| crystal | space group | case | method | remark | average volume per atom [A^3/atom] | lab value |
|---|---|---|---|---|---|---|
| CuO | P42/mmc | - | MACE-MPA-0 (machine-learned potential) | - | 11.2 | CuO (C2/c): volume = 10.13 Å³/atom (diffraction) |
| MoTi₃ | Immm, orthorhombic | - | EAM (force field) | - | 17.1 | - |
| HgPb₄TeSe₄ | I4/m, tetragonal | - | PBEsol | - | 28.2 | - |
| SnBrI₃ | P2₁, monoclinic | external pressure of 2 GPa | HSE06+D3(BJ) | doubtful | 35.8 | - |
| nickel(II) orthosilicate | Fd-3m, cubic | (110) plane strained biaxially by +1.6% | HSE06 | - | 9.5 | unstrained Ni2SiO4 (Fd-3m): volume = 9.30 Å³/atom (296 K, diffraction) |
| Ag₂BaBr₈ | I422, tetragonal | uniaxial strain ε = +2% along [110] | r²SCAN50+SOC | doubtful: it relaxed to a cell whose proportions differ from the given one's by over 8% | 34.3 | - |
| Mg5S4Te | I-4m2 | - | HISS | - | 24.4 | - |
| Pt₂Mo | Immm, orthorhombic | - | TM | - | 15.0 | volume = 14.77 Å³/atom (diffraction) |